DFT results

Within HSE06, VSI (#12) is found to have a calculated lowest direct bandgap of 1.23 eV.
MgWN2 (#194) was studied in r2SCAN, where its formation energy per atom equals -1.07 eV/atom.
Within r2SCAN+rVV10, Sr2ThS4 (#122) is found to have a density of 5.33 g/cc and a cohesive energy per atom of 5.62 eV/atom.
Within r2SCAN, NaBaHgSb (P4/nmm) is found to have a calculated band gap E_g of 1.11 eV.
Cs2Se2O7 (#4) was studied in r2SCAN, where its magnetization M equals 0.00 Bohr magnetons per atom.
Within r2SCAN+rVV10, CsInPo2 (I4/mcm) is found to have a bulk modulus of 18 GPa.
Within r2SCAN, CaAlGe3 (R3m) is found to have a magnetization M of 0.00 Bohr magnetons per atom.
Within r2SCAN, the (001) surface plane of Li2TaO3(OH) (#82) is found to have a surface energy σ of 0.49 J m-2.
Within r2SCAN, FeGa2Ge (#14) is found to have a formation energy per atom of 0.02 eV/atom.
NaCu2ScF8 (#97) was studied in r2SCAN+U, where its calculated lowest direct bandgap equals 3.76 eV.
Within r2SCAN, Cu2Ru2O5 (P4/mmm) is found to have a maximum atomic magnetic moment μ_max of 1.00 μ_B, a μ_0M_s of 0.00 T, a magnitude of the spin polarization at the Fermi level of 0.00 % and a magnetic energy difference ΔE = E_other − E_FM (lowest-energy other order) of -61 meV per magnetic atom.
Within r2SCAN, SrRu2SiBi2 (#1) is found to have an atomic volume of 24.1 Å^3/atom.
Within r2SCAN+U, KBaMnFeVO5(PO4) (#12) is found to have a maximum atomic magnetic moment μ_max of 4.11 μ_B, a μ_0M_s of 0.00 T and a magnetic energy difference ΔE = E_other − E_FM (lowest-energy other order) of -45 meV per magnetic atom.
Within r2SCAN+U, Mn2O3 (#61) is found to have an atomic volume of 10.6 Å^3/atom. Experimentally, Mn2O3 (Pbca) has a volume of 10.44 Å³/atom (diffraction).
Within r2SCAN, NaAgFe2S4 (P21) is found to have a formation energy per atom of -0.67 eV/atom.
Within r2SCAN, CrOsO4 (#30) is found to have a density of 8.30 g/cc and a cohesive energy per atom of 5.49 eV/atom.
Within r2SCAN+rVV10, the (114) surface of BeGeSb2 (I-42d) is found to have a surface energy σ of 0.88 J m-2.
Ca3ZnCoO6 (R-3c) was studied in r2SCANh, where its E_g (r2SCANh) equals 2.14 eV and its difference between the direct and fundamental band gaps (r2SCANh) equals 0.00 eV.
FeScO3 (#8) was studied in r2SCAN, where its calculated lowest direct bandgap equals 1.06 eV.
Within r2SCAN, Ca2MnAl3 (#194) is found to have a magnetization M of 0.00 Bohr magnetons per atom.
Ag2TiSnO6 (#10) was studied in r2SCAN+rVV10, where its formation energy per atom equals -1.63 eV/atom.
Ta2Bi2O (#4) was studied in r2SCAN+rVV10, where its atomic volume equals 23.0 Å^3/atom.
The (010) surface plane of LaMoN3 (#33) was studied in r2SCAN, where its E_vac − E_VBM equals 5.19 eV.
Within r2SCAN+rVV10, ZrRuP2 (#62) is found to have an atomic volume of 17.2 Å^3/atom.
Sc2W3N6 (#8) was studied in r2SCAN, where its formation energy per atom equals -1.14 eV/atom.
Within r2SCAN+rVV10, TlSbO3 (#163) is found to have an atomic volume of 17.2 Å^3/atom. Experimentally, TlSbO3 (P6322) has a volume of 17.40 Å³/atom (diffraction).
Within r2SCAN+rVV10, Sc2Ag3Sb3 (#44) is found to have an atomic volume of 22.9 Å^3/atom.
Ba2FeCoZn2As4 (#115) was studied in r2SCAN (remark: the magnetic order is undecided), where its magnetization M equals 0.20 Bohr magnetons per atom.
Within r2SCAN, MoCuSi2 (#15) is found to have a magnetization M of 0.00 Bohr magnetons per atom.
Within r2SCAN+rVV10, ZnSnSe2 (#33) is found to have a magnetization M of 0.00 Bohr magnetons per atom.
Within HSEsol, Ba4TiAs4 (#218) is found to have a calculated lowest direct bandgap of 1.54 eV, a calculated E_g (with SOC) of 1.48 eV, a density of 4.98 g/cc and an energy relative to competing phases of -31 meV per atom.
Zn2Ga2O5 (#160) was studied in HSE06, where its calculated band gap E_g equals 2.98 eV.